Calculated properties

r2SCAN+rVV10 run on La3Sb (space group Pm-3m) finished: V/N = 30.7 Å^3/atom
HSE06 hybrid DFT run on MoSi2P4 (space group P63/mmc) finished: calculated minimum direct energy gap = 1.19 eV
r2SCAN+U run on LiFeTi2O6 (space group No. 146) finished: crystallographic density Dx = 4.20 g cm⁻³, energy above the lowest-energy combination of other phases = 25 meV atom⁻¹
HSE06 hybrid DFT run on Au2S (space group Pn-3m) finished: calculated energy band gap = 2.81 eV
r2SCAN+rVV10 run on Cs2NaSbCl6 (space group R3m) finished: net magnetic moment μ = 0.00 μ_B/atom
r2SCAN meta-GGA run on Os2BeAl (space group No. 225) finished: enthalpy of formation = -0.13 eV atom⁻¹
G₀W₀@r2SCAN (with r2SCAN's spin-orbit coupling added) run on CaTiGeO5 (space group Cc) finished: calculated direct bandgap Eg,dir (G0W0 with SOC) = 5.23 eV, calculated energy difference between the lowest direct and fundamental quasiparticle gaps (G₀W₀ including spin–orbit coupling) = 0.08 eV
r2SCAN+rVV10 run on GeIrSe (space group No. 14) finished: crystallographic density Dx = 10.61 g cm⁻³, energy above the lowest-energy combination of other phases = -48 meV atom⁻¹, atomization energy per atom = 5.29 eV atom⁻¹
r2SCAN meta-GGA run on LiAg2Sn (space group No. 123) finished: enthalpy of formation = -0.14 eV atom⁻¹
r2SCAN meta-GGA run on VMnCo3Sn (space group C2/m) finished: V/N = 12.9 Å^3/atom
DFT (PBEsol) run on LuAgCdSe3 (space group No. 156) finished: enthalpy of formation = -0.88 eV atom⁻¹
scattering in proportion to the density of states in r2SCAN with spin-orbit coupling run on K2NaP (space group F-43m), temperature: 600, doping: 21 finished: Seebeck coefficient α with DOS-proportional scattering at a p-type doping level of 10²¹ cm⁻³ and 600 K = 178 μV K⁻¹
rev-vdW-DF2 run on AlNCl4 (space group No. 12) finished: enthalpy of formation = -1.15 eV atom⁻¹
r2SCAN, of the electrons alone run on ZnBe3Se4 (space group No. 215) finished: refractive index n = 2.403, Δn = 0.000
HSE06 hybrid DFT run on MgSnN2 (space group R-3m) finished: calculated minimum direct energy gap = 3.50 eV, crystallographic density Dx = 6.40 g cm⁻³, energy above the lowest-energy combination of other phases = 81 meV atom⁻¹ [measured: MgSnN2 (alloy, Fm-3m): band gap = 2.3 eV]
r2SCAN with independent particles and HSE06's gap, where absorption reaches 1 per μm run on SrHgTi2O6 (space group P42/nmc) finished: photon energy at which the absorption coefficient reaches 1 μm⁻¹ = 3.22 eV